First-principles data

Compound, Symmetry, Case, Functional, Remark, Result, observed
defect chalcopyrite MnGa₂Se₄, -, -2.4% biaxial strain in the (001) plane, PBEsol, -, cell volume per atom 23.5 Å3/atom, unstrained MnGa2Se4 (I-4): volume = 24.76 Å³/atom (diffraction)
tetragonal MoIr, P4/mmm, -, r²SCAN+rVV10, -, basal-plane resistivity scaling figure of merit (ρ0λ) 6.936 10⁻¹⁶ Ω m²; ρ × λ parallel to the c axis 8.995 10⁻¹⁶ Ω m², -
orthorhombic PdSe₂F, C222₁, -, PBEsol, -, cell volume per atom 18.5 Å3/atom, -
In5AgS8, F-43m, -, PET-OMAD-S (machine-learned potential), -, formation energy from the elements -0.56 eV atom⁻¹, -
hexagonal Zr₃PtGa₅, P6̄2m, -, r²SCAN, -, cell volume per atom 17.4 Å3/atom, -
tetragonal CaFe₂Al₃, P4/mmm, -, LDA, doubtful: it relaxed to a cell whose proportions differ from the given one's by over 8%, formation energy from the elements -0.31 eV atom⁻¹, -
rhombohedral ordered BaS₀.₅Se₀.₅, R3m, -, r²SCAN, -, cell volume per atom 34.8 Å3/atom, -
RhZn2Ga, P4/mmm, -, r²SCAN, -, formation energy from the elements -0.34 eV atom⁻¹, -
Ag3SeF, R3, -, DD-r²SCANH, -, calculated energy band gap 1.38 eV, -
tetragonal ordered HfTa₀.₅Nb₀.₅Ge, P4̄m2, -, r²SCAN, -, volumetric mass density 11.78 g/cc; mean nearest-neighbour distance 2.745 Å; a 3.827 Å; cell length c 7.471 Å; average distance from the Hf site to its 5 nearest neighbors 2.798 Å, -
diamond (C), -, -1.2% uniaxial strain along [111], r²SCAN, -, E(ε) − E(0) 3.195 meV atom⁻¹; uniaxial tensile stress (negative in compression) -15.30 GPa, -
Ti2Au, I4/mmm, -, r²SCAN, -, formation energy from the elements -0.38 eV atom⁻¹, -
trigonal ZrCo₂P₂, P3̄m1, +1% uniaxial strain along [11-20], MACE-MPA-0 (machine-learned potential), without LO-TO splitting, highest optical phonon frequency at Γ 371 cm-1, -
trigonal ordered Ga₂.₅Al₀.₅N₂As, P3m1, -, MACE-MPA-0 (machine-learned potential), -, elastic tensor component C11 80.69 GPa; elastic tensor component C12 50.39 GPa; elastic tensor component C13 31.68 GPa; elastic tensor component C33 84.32 GPa; elastic tensor component C44 -35.24 GPa, -
monoclinic ordered SrIrZn₁.₅Cd₀.₅, Pm, -, PBEsol, -, electronic DOS in a window of about ±0.4 eV centered on the Fermi energy 0.485 states/eV per atom; Voigt–Reuss–Hill shear modulus 21.04 GPa; VRH Young's modulus 56.74 GPa; highest phonon frequency at q = 0 for the cell used in the calculation 235.8 cm-1; SrIrZn₂–SrIrCd₂ mixing energy (R3m endmembers as reference) 31.03 meV atom⁻¹; Poisson's ratio (Hill) 0.348, -
tetragonal VIr, I4₁/amd, -, r²SCAN-L, -, cell volume per atom 13.9 Å3/atom, VIr (P4/mmm): volume = 13.79 Å³/atom (diffraction)